Computed values

ordered In0.8Ga0.2N (P21, monoclinic)
functional: DD-r2SCANH with spin-orbit coupling
theoretical electronic band gap: 0.92 eV
measured: In0.8Ga0.2N (alloy, P63mc): band gap = 0.98 eV (film, 10 K, photoluminescence)

Na3CuTa2Sb2O12 (P42/n, tetragonal)
functional: HSE06
theoretical electronic band gap: 1.51 eV

ordered Mg0.75Cd0.125Zn0.125O (P4/mmm, tetragonal)
functional: r2SCAN
theoretical electronic band gap: 2.07 eV

Ba3LaN2Br (R3m, rhombohedral)
functional: r2SCAN+rVV10
theoretical electronic band gap: 0.00 eV

Sn2Nb2O7 (C2/m)
functional: HSE06
theoretical electronic band gap: 2.52 eV
measured: Sn2Nb2O7 (Fd-3m): band gap = 2.3 eV (powder, diffuse reflectance absorption edge)

BaSrPbTiO6 (I-4, tetragonal)
functional: HSE06
theoretical electronic band gap: 3.06 eV

Cd9O2S7 (P-4m2, tetragonal)
functional: HSE06
theoretical electronic band gap: 0.87 eV

WO3 (P4/nmm, tetragonal)
functional: HSE06
theoretical electronic band gap: 1.74 eV
measured: WO3 (P21/c): band gap = 2.7 eV (indirect)

Er2RuIr (P4/mmm, tetragonal)
functional: r2SCAN
remark: 4f levels left out
theoretical electronic band gap: 0.00 eV

Ti2Be (I4/mcm, tetragonal)
functional: r2SCAN
theoretical electronic band gap: 0.00 eV

NiZnAl2 (P4/mmm)
functional: r2SCAN
theoretical electronic band gap: 0.00 eV

Ba2SrWO6 (C2/m, monoclinic)
functional: r2SCAN
theoretical electronic band gap: 3.32 eV

KTaO3 (R-3)
functional: DD-RSH-CAM with spin-orbit coupling
theoretical electronic band gap: 8.19 eV
measured: KTaO3 (perovskite): band gap = 3.5 eV (indirect)

La3Ti4O12 (Im-3, cubic)
functional: r2SCAN
theoretical electronic band gap: 0.00 eV

Rb2K2Ge9 (I4mm, tetragonal)
functional: G0W0 with spin-orbit coupling
theoretical electronic band gap: 1.93 eV

MgBe2N2 (P-3m1, trigonal)
functional: HSE06
theoretical electronic band gap: 5.41 eV

D03 Fe3Ga
functional: r2SCAN
theoretical electronic band gap: 0.00 eV

Zn3Mn2O5 (Cmc21, orthorhombic)
functional: r2SCAN
theoretical electronic band gap: 0.37 eV

ordered HgIn0.25Ga1.75O4 (C2/m, monoclinic)
functional: HSE06
theoretical electronic band gap: 2.09 eV

Nb2PS (Pmm2, orthorhombic)
functional: r2SCAN
theoretical electronic band gap: 0.00 eV

VW4B3 (I4/mcm, tetragonal)
functional: r2SCAN
theoretical electronic band gap: 0.00 eV

LiCuMg3S4 (R3m, rhombohedral)
functional: DD-r2SCANH with spin-orbit coupling
theoretical electronic band gap: 3.50 eV

NaCuS (P63/mmc)
functional: HSE06
theoretical electronic band gap: 1.52 eV

Na2HfMn2As2O2 (I4/mmm, tetragonal)
functional: r2SCAN
theoretical electronic band gap: 0.91 eV